First-principles data

Within LDA, the (0001) surface of PbTi₃ intermetallic (P6₃/mmc, No. 194) (slab thickness = 9.4 Å) is found to have an electron work function of 4.5 eV.

The (100) surface of ZnTeO₄ (Pnma, No. 62) (slab thickness = 9.7 Å) was studied in PBE, where its electron work function equals 5.9 eV.

Within PBEsol, S substituting for Cl in a sheet of ZrCl (5.56% S) (remark: doubtful) is found to have an electron work function of 4.3 eV.

The (110) surface of CaF2-type CoSi₂ (slab thickness = 7.5 Å) was studied in PBEsol, where its electron work function equals 5.0 eV. Experiment gives CoSi2 (Fm-3m) a work function of 4.4 eV.

The (112̄0) surface of delafossite CoPdO₂ (slab thickness = 5.6 Å) was studied in r2SCAN, where its electron work function equals 4.8 eV. Measurements on CoPdO2 (R-3m) find a work function of 7.8 eV (single crystal, (0001) face, scanning tunnelling microscopy).

Titanium substituting for antimony in a sheet of SnSb₂Te₄ (site fraction 1/8) was studied in WC (remark: doubtful), where its electron work function equals 4.2 eV.

The (112̄0) surface of NiAs-type CrTe (slab thickness = 8.1 Å) was studied in PBEsol, where its electron work function equals 4.3 eV.

The (010) surface of lithium tantalum oxide LiTaO₃ (Cmcm, No. 63) (slab thickness = 3.8 Å) was studied in PBE, where its electron work function equals 5.2 eV.

Sulfur substituting for tellurium (5-fold site) in a sheet of lanthanum telluride LaTe₃ (site fraction 1/24) was studied in PBE, where its electron work function equals 5.0 eV.

Within PBEsol, the (112̄0) surface of lithium iron nitride LiFeN (P6₃mc, No. 186) (slab thickness = 5.9 Å) (remark: doubtful) is found to have an electron work function of 3.2 eV.

Within rev-vdW-DF2, the (112̄0) surface of WC-type NbN (P6̄m2, No. 187) (slab thickness = 10.2 Å) is found to have an electron work function of 4.3 eV. As measured, NbN (phase not stated) has a work function of 3.92 eV.

Within PBEsol, the (0001) surface of RuIr₂ intermetallic (P3̄m1, No. 164) (slab thickness = 13.4 Å) is found to have an electron work function of 5.4 eV.

Within PBE, the (11-20) surface of GeSi3C3Sn (P3m1) (6.8 Å film) is found to have an electron work function of 4.5 eV.

The (001) surface of In (I4̄3d, No. 220) (slab thickness = 9.0 Å) was studied in LDA, where its electron work function equals 4.0 eV. Experimentally, In (I4/mmm) has a work function of 4.12 eV.

Within LDA, the (112̄0) surface of AlB2-type TiB₂ (slab thickness = 6.0 Å) is found to have an electron work function of 4.7 eV. When TiB2 (P6/mmm) is measured, the work function is 3.95 eV (Richardson constant A = 35 A/cm2/K2, thermionic emission).

The (100) surface of VO₂(R) (slab thickness = 11.5 Å) was studied in PBEsol+U, where its electron work function equals 6.0 eV. In the lab, VO2 (P21/c) shows a work function of 4.81 eV.

Within r2SCAN, the (010) surface of TaNbAl₆ intermetallic (C2/m, No. 12) (slab thickness = 7.7 Å) is found to have an electron work function of 4.4 eV.

Within WC, a thin (101̄0)-oriented layer of palladium telluride PdTe₂ (≈11 Å thick, Te → S substitution at the outermost Te sites) is found to have an electron work function of 5.3 eV.

Within PBE, the (111) surface of Al (Fm3̄m, No. 225) (slab thickness = 18.7 Å) is found to have an electron work function of 4.1 eV. Experiment gives it a work function of 4.3 eV (single crystal, (111) face).

The (100) surface of CoNi₂Al₃ intermetallic (Cmmm, No. 65) (slab thickness = 8.1 Å) was studied in PBE, where its electron work function equals 5.0 eV.

Within PBE+D3(BJ), an atomically thin sheet of ZrTiPTe₂ (C2/m, No. 12) (2 layers thick) is found to have an electron work function of 4.9 eV.

Within PBEsol, the (001) surface of rock salt AlAs (Fm3̄m, No. 225) (slab thickness = 7.9 Å) is found to have an electron work function of 4.8 eV.

The (10-11) surface of Hf3Sb2S3 (P-62m) (10.0 Å film) was studied in PBEsol, where its electron work function equals 5.1 eV.

Within PBE, the (110) surface of alpha′-FeCo (slab thickness = 9.9 Å) is found to have an electron work function of 4.7 eV.

Within LDA, the (100) surface of Si₃C₂Ge (I4̄m2, No. 119) (slab thickness = 6.5 Å) is found to have an electron work function of 4.6 eV.

The (110) surface of ScZrGa2 (Pmmm) (4.8 Å film) was studied in PBE, where its electron work function equals 4.0 eV.

The (100) surface of Fe₂Co intermetallic (Fmmm, No. 69) (slab thickness = 7.1 Å) was studied in PBE, where its electron work function equals 3.9 eV.

The (101̄0) surface of titanium silicide TiSi (P6₃/mmc, No. 194) (slab thickness = 8.9 Å) was studied in PBE, where its electron work function equals 4.4 eV.

The (010) surface of Al5P2As2Sb (Imm2) (6.0 Å film) was studied in LDA (remark: doubtful), where its electron work function equals 5.0 eV.

An atomically thin sheet of NbSSe was studied in r2SCAN+rVV10 (remark: doubtful), where its electron work function equals 6.0 eV.

The (111) surface of Fe3Ge (Pm-3m) (8.4 Å film) was studied in r2SCAN, where its electron work function equals 4.6 eV.

The (0001) surface of Li₅Sn₂ intermetallic (R3̄m, No. 166) (slab thickness = 6.6 Å) was studied in LDA, where its electron work function equals 2.7 eV.